Calculated properties

* Ra3Sb2O8 (R-3m): r2SCAN bulk modulus 68 GPa
* Tl$_{2}$O$_{3}$ (R$\bar{3}$c, rhombohedral): r2SCAN shear modulus 36 GPa, Young's modulus 100 GPa
* Na$_{3}$Ca$_{3}$AlSb$_{4}$ (P6$_{3}$mc, hexagonal): HSE06+D3 theoretical least direct gap 0.85 eV, theoretical band gap with spin-orbit coupling 0.74 eV, density 3.79 g/cm³, energy above competing phases 4 meV/atom
* Mg$_{4}$Sb$_{2}$Te (I$\bar{4}$2d, tetragonal): r2SCAN+rVV10 volume 23.9 Å³/atom
* Hg$_{2}$CdSeS$_{2}$ (Imm2, orthorhombic): HSE06 theoretical least direct gap 0.72 eV, theoretical band gap with spin-orbit coupling 0.68 eV
* Hg$_{8}$Zn$_{3}$ReTe$_{12}$ (P1, triclinic), (100) surface: r2SCAN+rVV10 surface energy 0.38 J/m2
* Mg4NiCu (P6222), compare: mixture: LDA against the same mixture relaxed again energy in LDA above the mixture of its competing phases -4 meV per atom
* ordered In$_{0.125}$Ga$_{0.875}$Sb (F$\bar{4}$3m, cubic): r2SCAN net moment 0.00 μB/atom
* VSe$_{2}$ (P6$_{3}$/mmc, hexagonal): optB88-vdW (remark: the magnetic order is undecided) net moment 0.00 μB/atom
* InGe$_{26}$Te$_{27}$ (Fm$\bar{3}$m, cubic), ISPIN = 1: HSEsol theoretical band gap 0.00 eV
* LiMgIrAl (F$\bar{4}$3m, cubic): r2SCAN net moment 0.00 μB/atom
* RbScO$_{2}$ (R$\bar{3}$m, rhombohedral), element: O: r2SCAN, initial state alone mean initial-state estimate of the O 1s binding energy 525.91 eV, range of the initial-state estimates of O 1s over the sites 0.00 eV
* Zn$_{2}$SnGeP$_{4}$ (I$\bar{4}$, tetragonal): HSE06 theoretical least direct gap 2.01 eV, theoretical band gap with spin-orbit coupling 1.85 eV
* Na$_{2}$Cu(C$_{3}$H$_{2}$O$_{3}$N$_{3}$)$_{4}$·6H$_{2}$O (P$\bar{1}$, triclinic): r2SCAN+rVV10, with faces that a learned potential relaxed and DFT didn't formation energy of a 5 nm particle, from slabs that a learned potential relaxed and DFT didn't -0.840 eV per atom
* Al$_{2}$GeSe (I$\bar{4}$2d, tetragonal): r2SCAN energy of formation -0.44 eV/atom
* CaCu5-type ThFe$_{5}$, (11$\bar{2}$2) surface: r2SCAN surface energy 2.07 J/m2
* BaCu$_{10}$P$_{4}$ (C2/m, monoclinic), Ni$_\text{i}$: r2SCAN (remark: with one Cu atom pushed out of its site, with the framework broken) binding energy of one added Ni atom -0.28 eV
* Ta$_{6}$W (R$\bar{3}$, rhombohedral), (11$\bar{2}$0) surface: PBEsol work function 4.25 eV
* Cs$_{2}$Pd$_{2}$Hg (R$\bar{3}$m, rhombohedral): r2SCAN density 5.25 g/cm³, energy above competing phases -43 meV/atom, cohesive energy 2.22 eV/atom, states at Fermi level 0.37 per eV per atom
* As$_{2}$Te$_{2}$S (R$\bar{3}$m, rhombohedral), V$_\text{As}$ (q = 0), As-rich chemical potentials: r2SCAN+rVV10 defect formation energy 1.51 eV
* BiSnO$_{2}$Cl (Cmcm, orthorhombic): r2SCAN+rVV10 shear modulus 29 GPa, Young's modulus 74 GPa
* D0a NbNi$_{3}$, (021) surface, ISPIN = 1: r2SCAN+rVV10 work function 4.74 eV
* rock-salt HfN (Fm-3m): r2SCAN energy above competing phases 37 meV/atom, states at Fermi level 0.30 per eV per atom
* ReB2-type WB$_{2}$, ISPIN = 1: r2SCAN energy of formation -0.37 eV/atom
* Y$_{6}$GaSe$_{5}$ (C2/m, monoclinic), (10$\bar{1}$) surface: r2SCAN work function 2.81 eV
* Lu$_{2}$WO$_{6}$ (P2/c, monoclinic): r2SCAN volume 11.9 Å³/atom; vs lab value: volume = 11.96 Å³/atom (300 K, diffraction)
* Rb$_{2}$TiO$_{3}$ (Cmce, orthorhombic), (010) surface: r2SCAN+rVV10 ionization energy 4.01 eV
* MgFe$_{7}$Co$_{24}$ (Pm$\bar{3}$m, cubic): r2SCAN bulk modulus 189 GPa
* Ba2RhGa (R3m): r2SCAN+rVV10 bulk modulus 20 GPa
* BaP$_{3}$ (P2$_{1}$/c, monoclinic): r2SCAN+rVV10 bulk modulus 45 GPa
* Mg$_{3}$BN$_{3}$ (P4/mmm, tetragonal), Cu$_\text{Mg}$: r2SCAN, against HSE06's band edges defect's donor level, below the conduction-band bottom 0.40 eV, defect's deepest level, from the nearer band edge 0.40 eV
* Na$_{2}$HfSi$_{2}$O$_{7}$ (P$\bar{1}$, triclinic), atoms: as cut: G₀W₀@r2SCAN theoretical band gap by G0W0 7.92 eV